DFT results

r²SCAN predicts that Cu7In [Fm-3m, no. 225] has a V/N of 12.7 A^3/atom.
r²SCAN+rVV10+SOC gives Br3Fe [R-3, no. 148] (under an applied pressure of 2 GPa) a net magnetic moment μ of 0.00 μB per atom.
PET-OMat-S (machine-learned potential) gives Mn2ZnGa [P4/mmm] a single-crystal elastic constant C44 of 90.48 GPa, a ν (Hill average) of 0.227, a polycrystalline P-wave velocity of 4.891 km/s, an isotropic aggregate VS of 2.905 km/s and a Debye temperature from elastic wave velocities of 402.2 K.
HSE06 gives AgMnO2 [P-1] a calculated electronic band gap of 2.11 eV. When AgMnO2 (C2/m) is measured, the band gap is 1.43 eV (powder, indirect optical transition).